Calculated properties

crystal  space group  case  method  result  observed
fluorite-type PtAl2  -  -  DFT (PBEsol)  volume 17.1 Å³/atom  volume 17.20 Å³/atom (diffraction)
PoTeCl2  C2/m  -  DFT-LDA  bulk modulus 27 GPa  -
Zn3Sc2Os  P4/mmm  on the lattice of Mg3Sc2Os  SevenNet-0 (machine-learned potential)  lowest optical phonon at the zone centre (negative if imaginary) 10.33 cm⁻¹  -
tetragonal Au2AgZn  P4/mmm  at 6 GPa  HISS  volume 15.9 Å³/atom  -
Au2NiGa  P4/mmm  on the lattice of Ir2NiGa  DFT (PBEsol)  density of states within about 0.2 eV of the Fermi level 0.363 states/eV per atom; mean Fermi velocity 5.845 10⁵ m/s; largest spin moment on one atom 0.000 μB  -
monoclinic Sc6NiRu2Ir3  C2/m  -  DFT-LDA  calculated band gap 0.00 eV  -
tetragonal Li2Cu  P4/mmm  -  r2SCAN meta-GGA  volume 14.4 Å³/atom  -
orthorhombic ZrV2CN2  Imm2  -  PBEsol+DMFT  largest lasting moment of a d shell in the paramagnet 0.459 μB; largest instantaneous moment of a d shell 1.815 μB; mass enhancement of the quasiparticles 1.504  -
CsK2Br3  P-3m1  -  r2SCAN meta-GGA  calculated smallest direct gap 4.912 eV  -
rhombohedral Nb2NiAl3  R-3m  -  HSE06 hybrid DFT  density of states within about 0.2 eV of the Fermi level 0.388 states/eV per atom; shear modulus (Hill average) 119.4 GPa; Young's modulus (Hill average) 290.5 GPa; elastic constant C11 323.9 GPa; elastic constant C12 73.60 GPa; elastic constant C13 99.56 GPa  -
orthorhombic Sc4BiAs2Te  Cmmm  -  MS1  calculated band gap 0.00 eV  -
orthorhombic Hg3ZnS2Te2  Amm2  -  PBE0  volume 28.7 Å³/atom  -